Calculated properties

Nb2W2Mo (space group Cm), biaxial ε_∥ = +1.5%, (001) plane by r2SCAN -> volume per atom 17 Å³ per atom
defect chalcopyrite CdGa2Se4, biaxial ε_∥ = -1%, (110) plane by GLLB-SC -> harmonic mean of the directional hole effective masses 0.389 m_e
La2O2Se (space group P-3m1), biaxial ε_∥ = +0.5%, (10-10) plane by PBEsol (remark: doubtful) -> electron effective mass 0.86 m_e
BiNiO3 (space group P4mm), pressure: 6 GPa by LDA -> average DOS within approximately ±0.2 eV of the Fermi level 0.290 states/eV per atom
LiNO3 (space group R-3c) by PBEsol -> K_0 44 GPa [experimental value: bulk modulus = 40 GPa]
PtSi (space group F-43m) by MACE-MPA-0 (machine-learned potential) -> modulus of rigidity (Hill average) 8.20 GPa, Young's modulus (Voigt–Reuss–Hill average) 24.04 GPa, ΔE relative to Pnma 259.0 meV atom⁻¹
GaBP2 (space group R3m) by PBE -> lowest zone-centre optic mode frequency (negative when imaginary) 128.6 1/cm
Mn2PtNi5 (space group Pmmm), +2% axial strain in the [100] direction by PBEsol -> volume per atom 12 Å³ per atom
ZrVSi2 (space group Pmmm), fixed NbVSi2 cell by PBE -> average DOS within approximately ±0.2 eV of the Fermi level 0.655 states/eV per atom
TaNb2BiO10 (space group Amm2), fixed TaNb2VO10 cell by r2SCAN -> mean nearest-neighbour (NN) spacing 1.869 Å, average nearest-neighbor distance at the 5-coordinate Bi site 2.010 Å
chalcopyrite AgGaS2 (space group I-42d) by r2SCAN -> calculated density 4.670 g/cc, mean nearest-neighbour (NN) spacing 2.353 Å, unit-cell parameter a 5.749 Å, c-axis lattice parameter 10.40 Å, average nearest-neighbor distance at the 4-coordinate S site 2.420 Å [experimental value: density = 4.69 g/cm³ (single crystal, 298 K, X-ray diffraction), a = 5.755, c = 10.28 Å (chalcopyrite, 298 K)]
Au5CuSn6 (space group P-3m1) by r2SCAN -> average DOS within approximately ±0.4 eV of the Fermi level 0.318 states/eV per atom
B3NP2 (space group Imm2) by PET-OMAD-S (machine-learned potential) (remark: without LO-TO splitting) -> highest-frequency Γ mode without LO–TO splitting 976 1/cm
wurtzite GaAs (space group P6_3mc) by GFN1-xTB (tight binding) -> modulus of rigidity (Hill average) 29.24 GPa, Young's modulus (Voigt–Reuss–Hill average) 74.43 GPa, elastic tensor component C11 97.29 GPa, elastic tensor component C12 36.99 GPa, elastic tensor component C13 26.51 GPa, elastic tensor component C33 117.2 GPa [experimental value: GaAs (F-43m): shear modulus = 46.6 GPa, Young's modulus = 119 GPa (single crystal)]
BiAs2SbSe3Te3, two-dimensional structure by PBEsol -> calculated VBM–CBM gap 0.6 eV
ordered In0.5Ga0.5Te (space group P-6m2), biaxial ε_∥ = +1.6%, (0001) plane by PET-OMAD-S+D3(BJ) (machine-learned potential) -> strain energy E_s 3.652 meV atom⁻¹, average in-plane stress (σ_xx + σ_yy)/2 (tensile > 0) 1.154 GPa